| Formula | Symmetry | System | Functional | V/N [Å³ per atom] | observed |
|---|---|---|---|---|---|
| sodium antimonide (Na₃Sb) | Pmm2, orthorhombic | 2 GPa | PBEsol | 25.4 | Na3Sb (P63/mmc) at ambient pressure: volume 29.48 Å³/atom (diffraction) |